| Crystal | Space group | System | Functional | Remark | Result | lab value |
|---|---|---|---|---|---|---|
| ordered GaTe0.5Se0.5 | - | 2D form | PET-OMat-S (machine-learned potential) | - | mean in-plane stiffness (2D Young's modulus) 58.79 N/m | - |
| Ca3CdO4 | Cmmm | -0.5% uniaxial strain along [100] | PET-OMAD-S (machine-learned potential) | - | lowest optical-branch frequency at the BZ center (negative for an imaginary mode) 107.1 cm^-1 | - |
| rock-salt PbTe | Fm-3m | +1.2% uniaxial strain along [001] | GW (G0W0 from PBE) | - | calculated minimum direct band gap 1.071 eV | unstrained PbTe (rocksalt, Fm-3m): smallest direct gap = 0.32 eV (300 K, direct) |
| Cs2Pb2Br3I3 | Cmmm | +0.75% biaxial strain in the (010) plane | GGA-PBEsol | - | cell length a 12.30 Å; b-axis length 12.58 Å; unit-cell parameter c 5.879 Å; density 4.749 g/cc; average nearest-neighbor distance ⟨dNN⟩ 3.174 Å; shortest bond length from Br to its first coordination sphere 2.962 Å | - |
| HfSiC2 | R3m | - | RPBE | doubtful | harmonic mean of the directional hole effective masses 1.178 mₑ | - |
| hcp Ag | P63/mmc | +2.4% biaxial strain in the (10-10) plane | PET-OMat-S (machine-learned potential) | - | E_strained − E_unstrained 6.467 meV/atom; mean in-plane normal stress in the tension-positive convention 2.367 GPa | - |
| Be2Zn3S4Se | R3m | +2.4% uniaxial strain along [11-20], other dimensions held | r²SCAN | - | harmonic mean of the directional hole effective masses 0.536 mₑ | - |
| ordered Hf0.5Ti0.5Se2 | I41/amd | - | GGA-PBEsol | - | conduction-band effective mass 0.67 mₑ | - |
| Cr3SnO8 | C2/m | at 6 GPa | GGA-PBEsol | - | largest Sn–ligand distance in the first coordination shell 2.044 Å; relative change in volume ΔV/V0 -2.469 % | - |
| MnCo2Ni | Pmma | +2% uniaxial strain along [010] | GGA-PBE | - | electronic density of states near the Fermi level (within about 0.2 eV) 1.586 states/eV per atom; spin polarization around the Fermi energy 2.97 %; largest on-site spin moment 2.579 μB; E_strained − E_unstrained 1.834 meV/atom; σ (uniaxial, tension positive) 2.919 GPa | - |
| 4H-SiC | P63mc | - | AM05 | - | calculated band gap 2.13 eV | band gap = 3.26 eV (4H polytype) |
| Cd6SiGeO2 | Imm2 | - | DFT-LDA | - | electronic density of states near the Fermi level (within about 0.2 eV) 0.211 states/eV per atom | - |
| PbSi7C8 | P3m1 | at 5 GPa | PET-OMat-S (machine-learned potential) | without LO-TO splitting | highest-frequency Γ mode without LO–TO splitting 920 cm^-1 | - |
| AlH3 | R-3c | -2.25% biaxial strain in the (10-10) plane | r²SCAN | - | E_strained − E_unstrained 3.532 meV/atom; mean in-plane normal stress in the tension-positive convention -3.024 GPa | - |
| LiH | Fm-3m | - | GGA-PBEsol | without LO-TO splitting | highest-frequency Γ mode without LO–TO splitting 629 cm^-1 | highest zone-centre phonon = 590.4 cm⁻¹ (zone-centre TO phonon) |
| Al4HfTiO10 | Amm2 | +2.4% biaxial strain in the (001) plane | MACE-MPA-0+D3(BJ) (machine-learned potential) | - | E_strained − E_unstrained 13.27 meV/atom; mean in-plane normal stress in the tension-positive convention 7.994 GPa | - |